Simulation summary

| formula | symmetry | case | theory | remark | calculated band gap [eV] | measured |
|---|---|---|---|---|---|---|
| CuBiTe | C2/c | on the lattice of AuBiTe | HSE12 | - | 0.33 | - |
| Cu₄Ni₃Rh | #139 | - | GGA-PBEsol | - | 0.00 | - |
| Ca₂O₄Ti | #91 | ε = +1.5% along [001], all other strain components zero | HSE | - | 4.91 | - |
| AlCoRuV | #99 | at the lattice parameters of VRuCoGa | AM05 | - | 0.00 | - |
| Al₄Sb₄TeZn | #160 | - | r2SCANh | - | 1.91 | - |
| zinc-blende MgSe | F-43m | +3% biaxial strain in the (001) plane | HSE | - | 3.43 | unstrained MgSe (zincblende, F-43m): band gap = 4.0 eV |
| Cu₈PbPt₆Sn | #2 | ε_biax = -0.5% in the (001) plane | HSE | - | 0.00 | - |
| Co2Ge | Pnma | spins ferromagnetic | HSE12s | - | 0.00 | Co2Ge (hexagonal, P63/mmc): band gap = 0 eV (metallic, no gap) |
| ZnGa₂Se₄ (zinc gallium selenide) | #227 | ε = -4.5% along [110], all other strain components zero | N12 | - | 0.45 | unstrained ZnGa2Se4 (phase not stated): band gap = 2.2 eV (298 K, approximate) |
| PtS₆V₂ | #12 | +2% axial strain in the [010] direction | rVV10 | - | 0.00 | - |
| C₂GaSiTi₄ | #187 | - | HSE | - | 0.00 | - |
| CdK₂O₄Ti | #82 | +3.38% shear deformation between [001] and [110] | HSE | doubtful: it relaxed to a cell whose proportions differ from the given one's by over 8% | 4.51 | - |
| CaO₈Rb₂Se₂ | #166 | ε_biax = -1.5% in the (0001) plane | DSH | - | 8.62 | - |
| Cu₄Ni₃Ru | #35 | +2.25% shear deformation between [010] and [100] | HSE | - | 0.00 | - |
| GaNi₅P | #123 | +2% biaxial strain in (100), no Poisson relaxation | DFT-LDA | - | 0.00 | - |
| AuNb₃ | #223 | +1.5% axial strain in the [001] direction | GGA-PBEsol | - | 0.00 | unstrained AuNb3 (A15, Pm-3n): band gap = 0 eV (a metal, no gap) |
| TaW₇ | #12 | -1.6% axial strain in the [100] direction | HSE | - | 0.00 | - |
| VMo3S7Se | Cm | -2% uniaxial strain along [001] | HSE06+D3(BJ) | - | 0.00 | - |
| INiO₆Rb | #149 | - | HSE | - | 3.23 | - |
| Nb₂ReSe₈Sn | #8 | ε = +2.25% along [010], all other strain components zero | rev-vdW-DF2 | - | 0.00 | - |
| C₁₈H₁₀S₄ | #2 | at 2 GPa | GW (G0W0@r2SCAN) | - | 1.73 | - |
| Co2Pd2Fe | I4mm | - | GGA-PBEsol | - | 0.00 | - |
| F₄O₂Os | #169 | - | rVV10 | - | 1.96 | - |
| rosiaite (lead metaantimonate) | - | ε_biax = -3% in the (0001) plane | PBE0@PBE | - | 4.43 | unstrained PbSb2O6 (P-31m): band gap = 3.54 eV (powder, UV-vis diffuse reflectance) |
| C₇H₁₆F₃NO₃S | #2 | at 2 GPa | r2SCAN+rVV10 | - | 6.97 | - |
| LiAgIn2Se4 | C2 | - | sX-LDA | - | 1.55 | - |
| AsBi₂Se₂ | #12 | at 8 GPa | r2SCAN+D3(BJ) | - | 0.00 | - |
| CaBr₂ (calcium bromide) | #166 | - | DFT-LDA | - | 4.28 | - |
| O₃ScV | #62 | ε = +1% along [010], all other strain components zero | r²SCAN | - | 0.35 | - |
| Lu₃Ni₂Pd | #123 | ε_biax = +1% in the (100) plane | HSE | - | 0.00 | - |
| cubic Laves phase Ni₂Pu | - | - | AM05 | - | 0.00 | - |
| BrI₂Na₃ | #8 | Imm2 ordering | HSE | - | 4.69 | - |